Computed values

Task: estimate the HSE06 result for Sc5Sb4Te [I4/m].
Answer: theoretical energy band gap 0.00 eV

When Ni2MnSb (Fm-3m) is measured, the volume is 13.50 Å³/atom (diffraction).
Task: estimate the PET-OMat-S (machine-learned potential) result for Ni2MnSb [P4/mmm].
Answer: average volume per atom 13.6 Å^3/atom

Task: estimate the r²SCAN+D3(BJ) result for C26H8Br2F14N2O4 [P-1] (at 0.5 GPa) (remark: doubtful).
Answer: harmonic mean of the directional hole effective masses 4.766 m_0

Q: What does PBEsol give for Al4Ga3In3P6Sb4 [Cm]?
A: The E_f is -0.20 eV atom⁻¹.

In the lab, K2CuC2O6 (Fdd2) at ambient pressure shows a density of 2.79 g/cm³ (single crystal). In the lab, K2CuC2O6 (Fdd2) shows a = 11.425, b = 17.658, c = 6.154 Å (diffraction, on the paper's own axes).
Q: What does r²SCAN give for K2CuC2O6 [Fdd2] (at 6 GPa)?
A: The lattice constant a is 10.84 Å, the unit-cell parameter b is 17.84 Å, the unit-cell edge length c is 5.531 Å, the calculated density is 3.250 g/cc, the mean nearest-neighbour (NN) spacing is 1.570 Å and the shortest center-to-vertex distance in the O coordination polyhedron is 1.250 Å.

Q: What does HSE06 give for Y2TiCoSi2 [P-4m2]?
A: The magnetization M is 0.34 Bohr magnetons per atom.

In experiments on RuTi (Pm-3m), the volume is 14.47 Å³/atom (diffraction).
Task: estimate the LDA result for B2 RuTi.
Answer: average volume per atom 13.8 Å^3/atom

Q: What does PBEsol give for BeSe2 [P63/mmc] (at 2 GPa)?
A: The average DOS within approximately ±0.2 eV of the Fermi level is 0.182 states/eV per atom and the enthalpy difference with respect to the Pnnm structure is 89.95 meV per atom.

Q: What does PBEsol give for SnMgO2 [P21/m]?
A: The harmonic mean of the directional hole effective masses is 1.197 m_0.

Experiment gives Si0.5Ge0.5 (alloy, amorphous) an optical gap of 1.45 eV (film, hydrogenated a-Si,Ge:H, about 50 at.% Ge, glow discharge, Tauc plot).
Task: estimate the PBEsol0 result for zinc blende SiGe [F-43m] (-1.2% uniaxial strain along [001]).
Answer: theoretical energy band gap 1.48 eV

Task: estimate the HSE06 result for CsBrF2 [R-3m].
Answer: electron band mass 0.99 m_0

Q: What does r²SCAN give for Nb2BaCu2O7 [I4/mmm]?
A: The average volume per atom is 12.9 Å^3/atom.

Task: estimate the HSE06 result for CoCr [Pm-3m] (remark: doubtful).
Answer: maximum local spin moment 1.966 μB

Q: What does r²SCAN give for Cu4Co5 [I4/mmm]?
A: The magnetization M is 1.04 Bohr magnetons per atom.

Experimentally, Sn4Au (Aea2) has a volume of 24.84 Å³/atom (diffraction).
Q: What does PBEsol give for Sn4Au [I41/a]?
A: The average volume per atom is 25.2 Å^3/atom.

Task: estimate the vdW-DF-cx result for HgZn4SeTe4 [Cm].
Answer: electron band mass 0.06 m_0

Q: What does rVV10 give for SbSe2 [C2/m] (-1% biaxial strain in the (001) plane)?
A: The average volume per atom is 28.3 Å^3/atom.

Q: What does HSE06 give for Sn2SSeTe2 [P1]?
A: The theoretical energy band gap is 1.06 eV.

Task: estimate the rVV10 result for C7H4Br2O [P21/m].
Answer: electron band mass 4.18 m_0

Task: estimate the r²SCAN+rVV10 result for NiCrF6 [R-3].
Answer: E_f -2.61 eV atom⁻¹

Task: estimate the rev-vdW-DF2 result for zinc thiogallate [P-3m1] (at 4 GPa).
Answer: theoretical energy band gap 0.78 eV

Task: estimate the PBEsol result for Cu4AgDy [F-43m] (+2% biaxial strain in the (111) plane).
Answer: average in-plane normal stress (+ tensile, − compressive) 3.003 GPa

Task: estimate the rev-vdW-DF2 result for GaBr2I [C2/m] (at 4 GPa).
Answer: harmonic mean of the directional hole effective masses 1.125 m_0

Task: estimate the MACE-MPA-0 (machine-learned potential) result for InAu3 [Pmmn].
Answer: Hill-averaged shear modulus G_H 11.89 GPa, E_Hill 34.36 GPa, Poisson's ratio (Hill) 0.445, longitudinal wave velocity of the polycrystalline aggregate 2.780 km/s, transverse wave speed c_T in a polycrystalline solid 0.878 km/s and Debye characteristic temperature from elastic data 111.6 K

Task: estimate the PBEsol result for AgCo [R-3m] (spins alternating (11-20) planes).
Answer: magnetization M 0.00 Bohr magnetons per atom

Q: What does r²SCAN give for ScLuS2 [P-3m1]?
A: The average DOS within approximately ±0.4 eV of the Fermi level is 0.359 states/eV per atom.

Q: What does r²SCAN give for LuHf2NbO8 [I-4m2] (remark: doubtful: two programs disagree under PBEsol)?
A: The electron band mass is 1.14 m_0.

Task: estimate the PBEsol result for Bi2Ba [P21/m].
Answer: average volume per atom 35.9 Å^3/atom

Q: What does PBEsol+DMFT give for NiPbF6 [R-3]?
A: The largest paramagnetic-state d-shell local moment at long times is 1.906 μB and the largest unscreened (instantaneous) d-shell local moment is 1.932 μB.

Task: estimate the PBEsol result for Cu2Pd6B [Fm-3m] (on the lattice of Pd6Ag2B).
Answer: average DOS within approximately ±0.2 eV of the Fermi level 0.637 states/eV per atom

Q: What does HSE06 give for Sc4AsTeSeS [P2/m] (on the lattice of Sc4SbTeSeS)?
A: The average DOS within approximately ±0.2 eV of the Fermi level is 0.395 states/eV per atom.

Task: estimate the BEEF-vdW result for NbW2Ta3 [Cmmm] (remark: doubtful: it includes the strain energy of another functional's geometry).
Answer: E_f -0.04 eV atom⁻¹